First-principles data

- Mg3Pt3Au2B in Pmc21: r2SCAN meta-GGA cell volume per atom 15.6 Å³ per atom
- monoclinic Sc3C2 in C2/m, no. 12: r2SCAN meta-GGA cell volume per atom 16.0 Å³ per atom
- monoclinic Li4ZnWO6 in C2/m, no. 12: HSE06 hybrid DFT cell volume per atom 8.9 Å³ per atom
- orthorhombic W6MoReSi16 in Pmma, no. 51: r2SCAN meta-GGA cell volume per atom 13.3 Å³ per atom
- trigonal Ag2MnTeO6 in P-31c, no. 163: r2SCAN+U+rVV10 cell volume per atom 12.6 Å³ per atom
- triclinic Li6Nb5WOF35 in P1, no. 1: optB86b-vdW cell volume per atom 12.2 Å³ per atom
- monoclinic CsRbSiTe3 in P21/c, no. 14: r2SCAN+rVV10 cell volume per atom 42.4 Å³ per atom
- L12 Pt3Ge: r2SCAN meta-GGA cell volume per atom 15.2 Å³ per atom
- cubic LiIrIn2 in Fm-3m, no. 225: r2SCAN meta-GGA cell volume per atom 17.0 Å³ per atom; vs measured: volume 16.88 Å³/atom (diffraction)
- hexagonal InGa3SeS3 in P63/mmc, no. 194: HSE06 hybrid DFT cell volume per atom 26.4 Å³ per atom
- cubic Ni2HfGa in Fm-3m, no. 225: r2SCAN meta-GGA cell volume per atom 13.6 Å³ per atom; vs measured: volume 13.81 Å³/atom (diffraction)
- orthorhombic SrSc2O4 in Cmcm, no. 63: r2SCAN meta-GGA cell volume per atom 12.6 Å³ per atom
- Pt5Zn3 in Cmmm: r2SCAN meta-GGA cell volume per atom 14.5 Å³ per atom
- chalcopyrite LiAlTe2: HSE06+D3 cell volume per atom 28.0 Å³ per atom
- AgAu6Sc7O14 in P-1: r2SCAN meta-GGA cell volume per atom 13.8 Å³ per atom
- trigonal Pd2PTe3 in P-3m1, no. 164: r2SCAN meta-GGA cell volume per atom 23.4 Å³ per atom